Computed values

r2SCAN run on gallium phosphide (GaP) finished: orientationally averaged electronic relative permittivity εr,∞ = 9.363, direction-averaged n(0) = 3.060, optical birefringence (extraordinary minus ordinary) = 0.000; vs measured: electronic permittivity 8.9 (far-infrared ellipsometry), refractive index 2.964 (at 10000 nm)
PBEsol run on In3GaTe2Se2, sheet, -1% uniaxial strain in its plane, at right angles to a shortest lattice vector finished: transverse in-plane strain ε_trans = 0.270 %
GW (G0W0 from PBE) run on Cu3AgO2 (space group R-3m), at 16 GPa (remark: doubtful: the step to a band edge, which was taken from another method's bands, may not hold here) finished: calculated energy gap = 0.97 eV
PBE run on Al5Cu2Ni3 (space group P4/mmm) (remark: doubtful: the k-mesh, or the interpolation on it, may be too coarse) finished: DOS within ~0.2 eV of EF = 0.274 states/eV per atom
HSE06@PBE run on SnGe3Si2N8 (space group Pm) finished: calculated lowest direct bandgap = 3.718 eV
PBE run on MoTaHfC3 (space group C2/c), -1% uniaxial strain along [010] finished: V/N = 11.3 Å³/atom
MACE-MPA-0 (machine-learned potential) run on Zr3HfO8 (space group I-42m) finished: ΔHf = -3.54 eV/atom
PET-OMat-S (machine-learned potential) run on Nb5Ta5Ge6 (space group Cm) finished: bulk modulus K = 187 GPa